Computed values

With GGA-PBEsol, we obtain for ordered Sn0.5Ge0.5 in F-43m (remark: without LO-TO splitting) a top zone-centre optical mode of 227 cm-1.
Calculations on Gd3TiC in Pm-3m with SevenNet-0 (machine-learned potential) (remark: without LO-TO splitting) yield a top zone-centre optical mode of 347 cm-1.
With MACE-MPA-0 (machine-learned potential), we obtain for tetragonal rutile SnO2 (remark: without LO-TO splitting) a top zone-centre optical mode of 706 cm-1. Experimentally, it has a highest zone-centre phonon of 781 cm⁻¹ (Raman).
With r²SCAN, we obtain for ordered Ge0.375Si0.625 in Cmm2 (remark: without LO-TO splitting) a top zone-centre optical mode of 491 cm-1.
Calculations on wurtzite Si0.5Ge0.5 (under biaxial strain of +2.4% in the (11-20) plane, other dimensions fixed) with PET-OMAD-S (machine-learned potential) (remark: without LO-TO splitting) yield a top zone-centre optical mode of 384 cm-1. Experiment gives Si0.5Ge0.5 (diamond-type random alloy, Fd-3m) a highest zone-centre phonon of 490 cm⁻¹ (film, 300 K, Raman scattering).
With MACE-MPA-0 (machine-learned potential), we obtain for Co2PdNi in Cmmm (remark: without LO-TO splitting) a top zone-centre optical mode of 260 cm-1.
Calculations on BaVBi2 in I4/mmm with SevenNet-l3i5 (machine-learned potential) (remark: without LO-TO splitting) yield a top zone-centre optical mode of 161 cm-1.
Calculations on MoSTe in R3m (under biaxial strain of +1.2% in the (0001) plane) with rev-vdW-DF2 (remark: without LO-TO splitting) yield a top zone-centre optical mode of 394 cm-1.
Calculations on ordered Sn0.25Si0.75 in P3m1 with r²SCAN (remark: without LO-TO splitting) yield a top zone-centre optical mode of 486 cm-1.
With CHGNet 0.3.0 (machine-learned potential), we obtain for rock-salt PbTe in Fm-3m (uniaxial strain ∥ [001]: +1.2%) (remark: without LO-TO splitting) a top zone-centre optical mode of 25 cm-1. Experiment gives unstrained PbTe (rocksalt, Fm-3m) a highest zone-centre phonon of 31.46 cm⁻¹ (296 K, inelastic neutron scattering).
With rev-vdW-DF2, we obtain for WSeTe in P-3m1 (+2% biaxial strain in the (0001) plane, other dimensions held) (remark: without LO-TO splitting) a top zone-centre optical mode of 269 cm-1.
Calculations on B2NP in R3m with optB88-vdW (remark: without LO-TO splitting) yield a top zone-centre optical mode of 961 cm-1.